rock-salt VC (space group Fm-3m), +1.6% biaxial strain in the (001) plane; DFT (PBEsol); lowest optical-branch frequency at the BZ center (negative for an imaginary mode): 517.1 cm-1
CrFeAs2 (space group P-3m1), +1.5% biaxial strain in the (0001) plane; WC; calculated band-gap energy: 0.00 eV
iron selenide, 2D form, +1.5% biaxial strain in its plane; DFT-LDA (remark: doubtful); work function: 4.40 eV
ScBN2 (space group P4/mmm); PW91; average v_F: 4.646 10⁵ m/s
Cr6RuIrN2 (space group P4/mmm), +2% biaxial strain in the (001) plane; DFT (PBE); lattice strain Δd/d_0 of the (001) planes: -1.123 %
LuTaO4 (space group P-4m2); SevenNet-0 (machine-learned potential); cell volume per atom: 11.2 Å³ per atom [expt.: LuTaO4 (P2/c): volume 11.92 Å³/atom (diffraction)]
rhombohedral perovskite potassium niobate; GW (G0W0 from PBE); calculated band-gap energy: 3.83 eV
LiF2H (space group R-3m); DFT (PBE) (remark: doubtful; without LO-TO splitting); maximum zone-center phonon frequency (no LO-TO splitting): 1633 cm-1
CdSe (space group Fm-3m), started as rocksalt; revPBE+D3(BJ); isotropic aggregate V_P: 4.019 km s⁻¹; transverse sound velocity v_t of the polycrystalline aggregate: 2.150 km s⁻¹; Debye temperature (elastic): 253.7 K [expt.: CdSe (P63mc): longitudinal speed of sound 3.68 km/s (polycrystal, 295 K, ultrasonic pulse-echo), transverse speed of sound 1.622 km/s (polycrystal, 295 K, ultrasonic pulse-echo), Debye temperature 180 K]
Co2FeAl (space group Cmmm), Cmmm order with 67% unlike pairs; DFT (PBEsol); E_form: -0.31 eV per atom [expt.: Co2FeAl (alloy, Pm-3m): formation enthalpy -90 kJ/mol (298 K, high-temperature direct synthesis calorimetry)]
Y3Sc3FeSb2 (space group Amm2), +2% uniaxial strain along [010]; vdW-DF-C09; DOS within ~0.2 eV of E_F: 1.040 states/eV per atom; E_strained − E_unstrained: 2.466 meV atom⁻¹; uniaxial tensile stress (negative in compression): 1.627 GPa
hafnium diselenide, 2D form; DFT (PBEsol); ionization potential (IP): 5.47 eV
Rb2YTe2F (space group Cmmm); DFT (PBEsol); cell volume per atom: 32.5 Å³ per atom
Na6BiAs (space group P4/mmm); DFT (PBE); unit-cell parameter a: 5.242 Å; c lattice constant: 7.511 Å; density: 3.394 g/cm^3; mean nearest-neighbour (NN) spacing: 3.194 Å
Ca5OTe4 (space group I4/mmm); SevenNet-l3i5 (machine-learned potential) (remark: without LO-TO splitting); maximum zone-center phonon frequency (no LO-TO splitting): 442 cm-1
ordered Al0.5Ga1.5O3 (space group R3), +1.6% biaxial strain in the (10-10) plane, other dimensions held; PBE+D3; electron effective mass m*: 0.26 m0